Calculated properties

According to HSE06, Li2CuO2 (C2/m) has a calculated electronic band gap of 3.65 eV.
At the r2SCAN level, ScAl3O6 (R3) shows a G of 127 GPa and a modulus of elasticity of 322 GPa.
At the r²SCAN+U level, Ba3Fe4O9 (Im-3) shows a theoretical density of 4.50 g/cm3 and a formation energy with respect to competing phases of 59 meV atom⁻¹.
According to r²SCAN+DMFT at 600 K, NiAl3O6 (P1) (double counting: following, bands: r2scan, kelvin: 600) has a magnetic-ion share of the DOS at whichever edge of that gap has the smaller share of 48 %.
At the r2SCAN level, KBaSb (F-43m) shows a theoretical density of 3.53 g/cm3, a formation energy with respect to competing phases of 40 meV atom⁻¹ and an atomization energy per atom of 2.79 eV per atom.
At the the RPA on formation and cohesion (on r²SCAN's orbitals) level, Mn2Cu (I4/mmm) shows a RPA cohesive energy of 2.85 eV per atom.
At the r2SCAN level, Co3Al4 (R-3m) shows a formation enthalpy of -0.40 eV per atom.
At the r²SCAN+rVV10 level, ZrCoNi2P (I4/mmm) shows a formation enthalpy of -0.62 eV per atom.
According to r2SCAN, double perovskite Nd2MgIrO6 (remark: 4f moments left out; the magnetic order is undecided) has a total magnetic moment per atom of 0.00 μ_B/atom.
According to HSE06, rock-salt SrTe (Fm-3m) has a calculated smallest direct gap of 3.26 eV. In the lab, it shows a smallest direct gap of 3.6 eV (optical spectroscopy).
At the r2SCAN level, the HfN (01-18) surface (R-3m) shows a vacuum work function of 2.79 eV. As measured, HfN (Fm-3m) has a work function of 3.7 eV.
At the r2SCAN level, CaBi(PO4)Cl2 (P-1) shows a calculated smallest direct gap of 4.31 eV.
According to r2SCAN, Ru3O4 (P2/m) has a maximum magnetic moment on an individual atom of 0.76 μB, a net magnetization of 0.01 T and a modulus of the electron spin polarization P(E_F) of 8 %.
At the r2SCAN level, Ti6CuGa (P4/mmm) shows a V/N of 16.0 Å³/atom.
According to r²SCAN+rVV10, InTaS4 (P6_3/mmc) (remark: the magnetic order is undecided) has a maximum magnetic moment on an individual atom of 0.38 μB, a net magnetization of 0.08 T, a modulus of the electron spin polarization P(E_F) of 14 % and a FM stabilisation energy against the most favourable competing order of 0.0 meV per magnetic atom.
According to r2SCAN, the Li5Hf3Ti4Te14 (0001) surface (P-3m1) has a surface energy γ of 0.05 J/m2.